DFT results

- La2GaAlO6 (P4/mmm): MACE-MPA-0 (machine-learned potential) (remark: without LO-TO splitting) highest zone-center phonon frequency 649 cm-1
- orthorhombic Ag2InSn (Cmmm): PET-MAD-S 1.6 (machine-learned potential) formation energy 0.1 eV/atom
- rhombohedral SnGeSeTe (R3m): rVV10 lowest optical phonon at the zone centre (negative if imaginary) 57.80 cm⁻¹
- ZrGeO4 (P-4m2), at 3 GPa: HSE06@PBE calculated band gap 2.6 eV
- monoclinic Pt2Ni6GeSi3 (Pm): PBEsol lattice constant a 5.319 Å, lattice constant b 3.738 Å, lattice constant c 7.181 Å, density 10.46 g/cm³, mean distance to the nearest neighbour 2.316 Å, β of the conventional cell 90.42 °
- tetragonal HfMo2SnO8 (P-4m2): PBE net magnetic moment 0.3 μB/atom
- trigonal AuSbPF (P3m1): LDA (VWN) density of states within about 0.2 eV of the Fermi level 0.530 states/eV per atom, mean Fermi velocity 5.062 10⁵ m/s
- alpha-quartz SiO2: PET-OMat-S+D3(BJ) (machine-learned potential) volume 13 Å³/atom; vs experimental value: volume = 12.58 Å³/atom (diffraction)
- trigonal Ti3Mo3Al2C4 (P3m1): r2SCAN volume 12 Å³/atom
- hexagonal IrCu (P-6m2): LDA density of states within about 0.2 eV of the Fermi level 1.180 states/eV per atom, mean Fermi velocity 3.054 10⁵ m/s
- YAlSi2O7 (C2): r2SCAN mean electron effective mass 0.50 m_e
- AlB2-type YB2: PBE density of states within about 0.2 eV of the Fermi level 0.320 states/eV per atom, mean Fermi velocity 6.114 10⁵ m/s
- hexagonal WHfMo2S8 (P-6m2): GFN1-xTB (tight binding) (remark: doubtful: it relaxed to a cell whose proportions differ from the given one's by over 8%) bulk modulus 55 GPa
- tetragonal WO3 (P4/ncc), +3.6% biaxial strain parallel to (001): r2SCAN strain normal to the (001) plane -1.788 %
- tetragonal Nb2AuCuSi4 (P-4m2): PET-MAD-S 1.6 (machine-learned potential) lowest optical phonon at the zone centre (negative if imaginary) 63.88 cm⁻¹
- trigonal NbZrSiO6 (P3m1): PBE formation energy -2.4 eV/atom